First-principles data

Formula, Symmetry, Case, Method, Result, observed
ZnSnO₂, P4mm, -, SevenNet-l3i5+D3(BJ) (machine-learned potential), E_form -1.20 eV/atom, -
Bi₂Sb₂Se₃STe₂, R3m, -, PBEsol+D3(BJ), calculated energy gap 0.43 eV, -
HfZr3S8, P-42m, -, SevenNet-0 (machine-learned potential), atomic volume 20.6 Å^3/atom, -
CdZnCl4, -, sheet, GGA-PBE, unit-cell edge length a 3.742 Å; b-axis lattice constant 6.524 Å; average distance from each atom to its closest neighbor 2.529 Å; thickness d from the bottommost to the topmost atom 2.853 Å; minimum first-shell distance around Cl 2.486 Å; largest Cl–ligand distance in the first coordination shell 2.658 Å, -
In₄PSb₃, P3m1, under biaxial strain of -0.8% in the (0001) plane, r²SCAN, density of states N(E) averaged over approximately EF ± 0.2 eV 0.034 states/eV per atom, -
MnP, Pnma, -, MACE-MPA-0 (machine-learned potential), atomic volume 11.4 Å^3/atom, volume = 12.34 Å³/atom (diffraction)
HfVCo7, Cmme, -, GGA-PBE, unit-cell edge length a 4.465 Å; b-axis lattice constant 8.303 Å; c 11.75 Å, -
ZrPtSe4, P2/m, -, PBE+D3(BJ), E_form -0.76 eV/atom, -
α-PbCsI₃, Pm3̄m, -, GW (G₀W₀@PBE), calculated minimum direct band gap 2.065 eV, -
ferroelectric NbLiO₃, R3c, -, DFT-LDA, calculated minimum direct band gap 3.360 eV, smallest direct gap = 4.12 eV (optical absorption)
Li2SnWO6, R3, -, PET-OMat-S+D3(BJ) (machine-learned potential), "elastic stiffness constant C44 88.76 GPa; Voigt-Reuss-Hill Poisson ratio ν_VRH 0.242; speed of sound (longitudinal, polycrystalline) 6.179 km/s; transverse sound velocity vt of the polycrystalline aggregate 3.604 km/s; elastic-constant Debye temperature TD 541.9 K", -
GaMgLi₂, P6₃/mmc, -, GGA-PBE, E_form -0.15 eV/atom, -